DFT results

| formula | space group | case | observed | method | remark | theoretical band gap [eV] |
|---|---|---|---|---|---|---|
| Ga2InP3 | P3m1, trigonal | (0001) biaxial strain, ε = -1.5% | - | GGA-PBEsol | - | 0.98 |
| AgIn | P4/mmm, tetragonal | (110) biaxial strain, ε = +2% | - | PBEsol+D3(BJ) | - | 0.00 |
| cubic perovskite BaO3Ti | - | (001) biaxial strain, ε = -1.6% | unstrained BaO3Ti (Pm-3m): band gap = 3.41 eV (thermal gap from high-temperature equilibrium conductivity (above 600 C), conductivity minimum vs PO2) | HSE | - | 3.08 |
| In4MgO8Zn | F-43m, cubic | - | - | GGA-PBEsol | - | 1.60 |
| B4 MgSe | - | - | MgSe (zinc blende, F-43m): band gap = 4.05 eV (300 K) | HSE | - | 3.66 |
| ordered Ga1.5Al0.5O3 | R3, rhombohedral | under uniaxial strain of -0.75% in the [0001] direction | Ga1.5Al0.5O3 (alloy, monoclinic beta, C2/m): band gap = 5.15 eV (film, XPS energy loss onset) | HSE06@PBE | - | 5.09 |
| O7ScSi2Y | C2/m, monoclinic | - | - | HSE | - | 6.49 |
| C3Ge3Si2 | Pm, monoclinic | +2.4% (100) biaxial strain, out-of-plane dimension fixed | - | GFN1-xTB (tight binding) | - | 0.00 |
| GeS | R3m | -2% biaxial strain in the (0001) plane | unstrained GeS (phase not stated): band gap = 1.65 eV (indirect, bulk) | GW (G0W0 from LDA) | doubtful: the gap is so narrow that the bands may be crossed or inverted | 0.14 |
| YIn3O6 | R3 | on the lattice of BiIn3O6 | - | GGA-PBE | - | 1.80 |
| ordered W0.75Mo0.25O3 | P4, tetragonal | -3.6% (100) biaxial strain, out-of-plane dimension fixed | - | AM05 | - | 0.67 |
| GeO7SiY2 | Pm, monoclinic | - | - | HSE06@PBE | - | 5.96 |
| CsCdI2Br | Pmmm | +2.4% uniaxial strain along [010] | - | HSE06@PBE | - | 2.17 |
| In2GaAlO6 | P-6m2 | - | - | GW (G0W0 from PBE) | - | 3.07 |
| HfO4Sn | P-3m1, trigonal | (0001) biaxial strain, ε = -1% | - | PBE+D3(BJ) | - | 2.41 |
| AgNaNb2O6 | R3, rhombohedral | - | - | HSEsol | - | 3.27 |